CaAsP2 [P-1] by DFT-PBEsol (remark: doubtful: it relaxed to a cell whose proportions differ from the given one's by over 8%; without LO-TO splitting) => top optical phonon 444 cm⁻¹
Fe5PdPt6 [#71] by SevenNet-l3i5 (machine-learned potential) (remark: without LO-TO splitting) => top optical phonon 251 cm⁻¹
CuAlW2O8 [#164] by DFT-PBEsol (remark: without LO-TO splitting) => top optical phonon 991 cm⁻¹
HfZrInAl [#99] by DFT-PBEsol (remark: without LO-TO splitting) => top optical phonon 306 cm⁻¹
GaBP2 [R3m] by PET-OMat-S (machine-learned potential) (remark: without LO-TO splitting) => top optical phonon 747 cm⁻¹
tetragonal CaTiO3 perovskite, -0.75% strain applied along the [110] axis by MACE-MPA-0 (machine-learned potential) (remark: without LO-TO splitting) => top optical phonon 820 cm⁻¹
Sc2MnAlO6 [R3] by SevenNet-l3i5 (machine-learned potential) (remark: without LO-TO splitting) => top optical phonon 626 cm⁻¹
Nb3TiSi2Sn2 [P3m1] by DFT-PBEsol (remark: without LO-TO splitting) => top optical phonon 427 cm⁻¹
HgGe2SnTe4 [#65] by PET-OMat-S (machine-learned potential) (remark: without LO-TO splitting) => top optical phonon 135 cm⁻¹
Sn2Si5 [#160] by PET-OMat-S (machine-learned potential) (remark: without LO-TO splitting) => top optical phonon 468 cm⁻¹
Cu2HfP2 [#164], (0001) in-plane biaxial strain of -1.5% by PET-OMAD-S (machine-learned potential) (remark: without LO-TO splitting) => top optical phonon 370 cm⁻¹
Sc4Ag2PdAl [#166] by SevenNet-0 (machine-learned potential) (remark: without LO-TO splitting) => top optical phonon 210 cm⁻¹
Ru5CoNi2 [#139] by PET-OMat-S (machine-learned potential) (remark: without LO-TO splitting) => top optical phonon 234 cm⁻¹
AlLu2TaO7 [Cmcm] by MACE-MPA-0 (machine-learned potential) (remark: without LO-TO splitting) => top optical phonon 942 cm⁻¹
C3H5AuClN [#11] by MACE-MPA-0+D3(BJ) (machine-learned potential) (remark: doubtful: it relaxed to a cell whose proportions differ from the given one's by over 8%; without LO-TO splitting) => top optical phonon 3080 cm⁻¹
rock-salt InN [Fm-3m] by SevenNet-l3i5 (machine-learned potential) (remark: without LO-TO splitting) => top optical phonon 263 cm⁻¹ [experiment: InN (F-43m): highest zone-centre phonon = 457 cm⁻¹ (film, Raman scattering)]
Pb5S3SeTe [R3m] by SevenNet-l3i5 (machine-learned potential) (remark: without LO-TO splitting) => top optical phonon 216 cm⁻¹
TiNb5Si3 [#146] by PET-OMat-S (machine-learned potential) (remark: without LO-TO splitting) => top optical phonon 399 cm⁻¹
Hf3ZrBi2As2 [#156] by PET-OMAD-S (machine-learned potential) (remark: without LO-TO splitting) => top optical phonon 258 cm⁻¹
AgSb2PSe2 [#119] by PET-OMat-S (machine-learned potential) (remark: doubtful: it relaxed to a cell whose proportions differ from the given one's by over 8%; without LO-TO splitting) => top optical phonon 189 cm⁻¹
MgPd5Zn2 [#139] by DFT-PBEsol (remark: without LO-TO splitting) => top optical phonon 267 cm⁻¹
NbSi7C8 [#156] by PET-OMat-S (machine-learned potential) (remark: without LO-TO splitting) => top optical phonon 888 cm⁻¹
Sr2Co3O5 [#71] by MACE-MPA-0 (machine-learned potential) (remark: without LO-TO splitting) => top optical phonon 501 cm⁻¹
Pb4H6Cl10Si4 [#2], pressure: 1.5 GPa by rVV10 (remark: without LO-TO splitting) => top optical phonon 1724 cm⁻¹
BaMg2Au3 [P4/mmm] by DFT-PBEsol (remark: without LO-TO splitting) => top optical phonon 248 cm⁻¹
CdHg2SSe2 [Imm2] by MACE-MPA-0 (machine-learned potential) (remark: without LO-TO splitting) => top optical phonon 222 cm⁻¹
BeHgZn3Te5 [#44] by DFT-PBEsol (remark: without LO-TO splitting) => top optical phonon 447 cm⁻¹
LiAl2IO6 [#146] by PET-OMat-S (machine-learned potential) (remark: without LO-TO splitting) => top optical phonon 723 cm⁻¹
LiNbS3 [#148] by MACE-MPA-0 (machine-learned potential) (remark: without LO-TO splitting) => top optical phonon 369 cm⁻¹
C3H5N5 [#14], pressure: 1 GPa by r2SCAN+D3(BJ) (remark: without LO-TO splitting) => top optical phonon 3266 cm⁻¹
Cs2PdO2 [#71] by DFT-PBEsol (remark: without LO-TO splitting) => top optical phonon 483 cm⁻¹
Ti3Ir2Cu [P-3m1] by MACE-MPA-0 (machine-learned potential) (remark: without LO-TO splitting) => top optical phonon 238 cm⁻¹